Computed values

Sb10Te3 [R-3m], +3% biaxial strain in the (0001) plane; PBEsol; lattice parameter along the a axis 4.445 Å; c-axis length 71.30 Å; density 6.534 g/cc; mean nearest-neighbour distance 3.004 Å; minimum first-shell distance around Te 3.041 Å; longest Te–neighbour distance in the first coordination sphere 3.398 Å; vs experiment: unstrained Sb10Te3 (R-3m): a = 4.289, c = 75.51 Å (293 K, diffraction)
InTe, sheet, on the lattice of InSe; HSE06; conduction band minimum below the vacuum level 3.48 eV
TaLi5O5 [C2/m]; vdW-DF-cx; volume 9.9 Å³/atom
MoRe3 [I4/mmm]; LDA; DOS near EF (about ±0.2 eV) 0.803 states/eV per atom; ⟨vF⟩ 7.067 10⁵ m/s
CdI2-type hafnium disulfide, -3% biaxial strain in the (0001) plane; optB88-vdW; strain energy per atom 22.85 meV/atom; ⟨σ∥⟩ (tension positive) -5.755 GPa
Zr2GeSiS2 [P-4m2], +0.8% biaxial strain in the (001) plane; BLYP; strain energy per atom 1.530 meV/atom; ⟨σ∥⟩ (tension positive) 1.710 GPa
WSnS2Se2 [P-6m2]; LDA+SOC; DOS at the Fermi level 0.289 states/eV per atom
ordered AlAs0.5Sb0.5 [P-4m2]; PET-OMat-S (machine-learned potential); volume 26.8 Å³/atom
half-Heusler BiCoHf; GW (G0W0@PBE); calculated minimum direct band gap 1.708 eV
aluminum nitride (AlN) [P63/mmc]; r2SCAN; calculated minimum direct band gap 3.137 eV; vs experiment: AlN (F-43m): smallest direct gap 5.93 eV (film, spectroscopic ellipsometry)
ZrHfSi2O8 [P2]; PBE; calculated bandgap energy 3.67 eV
NbLiS2 [P-6m2], -0.5% biaxial strain in the (0001) plane; LAK; DOS near EF (about ±0.4 eV) 0.308 states/eV per atom
Ge, sheet; RPBE; lowest zone-centre optic mode frequency (negative when imaginary) -134.9 cm⁻¹
ordered K0.75Na0.25Ag2 [P3m1]; PET-OMat-S (machine-learned potential); elastic stiffness c44 13.87 GPa
MoTi2ZrSi8 [C222]; SevenNet-0 (machine-learned potential); isotropic shear modulus μ (Hill approximation) 52.51 GPa; Hill Young's modulus EH 140.9 GPa
TaSi5C3Ge3 [Pm]; PBEsol; formation energy per atom 0.27 eV/atom
disilicon dinitride oxide (Si2N2O) [Cmc21], -2% biaxial strain in the (001) plane; PBEsol; longest O–neighbour distance in the first coordination sphere 1.626 Å; strain component in the direction normal to (001) 0.367 %
Fe3SSe2 [P4/nmm], +1.6% biaxial strain in the (001) plane, other dimensions held; LDA; net magnetization 0.00 μB per atom
thortveitite-type indium disilicate; PBE (remark: without LO-TO splitting); highest-frequency Γ mode without LO–TO splitting 1102 cm⁻¹; vs experiment: highest zone-centre phonon 1175 cm⁻¹ (infrared spectroscopy)
Mn2FeTaO6 [R3]; r2SCAN; net magnetization 0.50 μB per atom
Al3Co3TaTi [P-4m2]; PET-OMat-S (machine-learned potential); volume 13.7 Å³/atom
lanthanum cobaltite (LaCoO3) [Imma], spins ferromagnetic; LDA (VWN); net magnetization 0.28 μB per atom; vs experiment: LaCoO3 (phase not stated): saturation moment per atom 0.14 μB (film, 10 K, epitaxially strained on LSAT(111))
Si4Ge3C [P-43m], +3% biaxial strain in the (111) plane; PBEsol; volume 18.8 Å³/atom
ZnBeS2 [P3m1], +1.5% biaxial strain in the (0001) plane; PBE; volume 17.7 Å³/atom